First-principles data

| crystal | space group | case | theory | remark | result | experiment |
|---|---|---|---|---|---|---|
| BaFe2O4·H2O | #8 | - | r²SCAN+rVV10 | - | maximum atomic magnetic moment μ_max 3.44 μB; net magnetization 0.00 T; energetic preference for ferromagnetism over the lowest-lying alternative ordering -474.2 meV per magnetic atom | - |
| Ba(OH)2·H2O | #8 | - | r²SCAN+rVV10 | - | volume per atom 10.1 Å³ per atom | - |
| Cs6I2Te | #225 | - | PBE | - | volume per atom 79.0 Å³ per atom | - |
| KBBF (potassium beryllium fluoroborate) | - | - | HSE06 | - | theoretical direct band gap 7.86 eV; density ρ 2.35 g cm⁻³; formation energy ΔEcp relative to the most competing phases -34 meV/atom | optical gap = 9.7 eV (7 K, lowest), density = 2.4 g/cm³ (single crystal) |
| HNi9 | #139 | species: H2, start: crystal | r2SCAN | the crystal is unstable | mean ΔE for complete H2 loss -0.42 eV per molecule | - |
| Fe2HfSi2 | #57 | NM calculation | PBE | - | modulus of rigidity 102 GPa; E 263 GPa | - |
| BiLa2Pt3 | #11 | NM calculation | PBE | - | volume per atom 24.6 Å³ per atom | - |
| cesium chloride | #139 | - | PBE | - | net spin moment 0.00 Bohr magnetons per atom | - |
| Eu3Li4Sb4 | #71 | - | r²SCAN+rVV10 | - | net spin moment 1.88 Bohr magnetons per atom | - |
| Cs6GaSb3 | #11 | temperature: 300 | Boltzmann equation in PET-MAD, on a structure that the potential relaxed and DFT didn't | - | relative coherence contribution to the lattice thermal conductivity at 300 K (BTE, machine-learned potential) 32 %; Γ_4ph/Γ_total of heat-carrying modes (300 K, BTE, ML potential) 13 %; κ-weighted median phonon MFP (MLIP, BTE, 300 K) 9.9 nm | - |
| O4TiV | #26 | - | r²SCAN+U | - | theoretical direct band gap 1.17 eV | - |
| Cl3TlV | #194 | - | HSE06 | - | volume per atom 26.3 Å³ per atom | - |
| BiClO2Sr | #63 | - | HSE06 | - | theoretical direct band gap 4.64 eV | band gap = 3.5 eV (powder) |
| BiBrMgO2 | #99 | - | optB86b-vdW | - | volume per atom 19.2 Å³ per atom | - |
| FeK2Mn3Sb4 | #67 | - | r2SCAN | - | maximum atomic magnetic moment μ_max 4.11 μB; net magnetization 0.00 T; abs((N_↑ − N_↓)/(N_↑ + N_↓)) at EF 0.0 %; energetic preference for ferromagnetism over the lowest-lying alternative ordering -168.1 meV per magnetic atom | - |
| nisbite (nickel diantimonide) | - | - | r²SCAN+rVV10 | - | volume per atom 20.9 Å³ per atom | volume = 19.00 Å³/atom (diffraction) |
| disodium sulfide | #189 | - | r2SCAN | - | ΔHf -1.23 eV/atom | Na2S (cubic, Fm-3m): formation enthalpy = -372 kJ/mol (298 K) |
| BeSc4Si5 | #83 | - | r2SCAN | - | theoretical electronic band gap 0.00 eV | - |
| CuF6K2Mn | #83 | - | r²SCAN+U | - | ΔHf -2.72 eV/atom | - |
| Ge4La2PdPtSi2 | #99 | - | PBEsol | - | ΔHf -0.80 eV/atom | - |
| IrSiU | #62 | - | PBE | - | maximum atomic magnetic moment μ_max 1.04 μB; net magnetization 0.00 T; abs((N_↑ − N_↓)/(N_↑ + N_↓)) at EF 0.0 %; energetic preference for ferromagnetism over the lowest-lying alternative ordering -7 meV per magnetic atom | - |
| Li5Te2Br | R3m | - | HSEsol | - | volume per atom 23.1 Å³ per atom | - |
| Be3Ca2Si3Yb | #187 | - | r2SCAN | - | ΔHf -0.43 eV/atom | - |
| Mg2FeSb2 | I-42d | - | r2SCAN | - | ΔHf -0.14 eV/atom | - |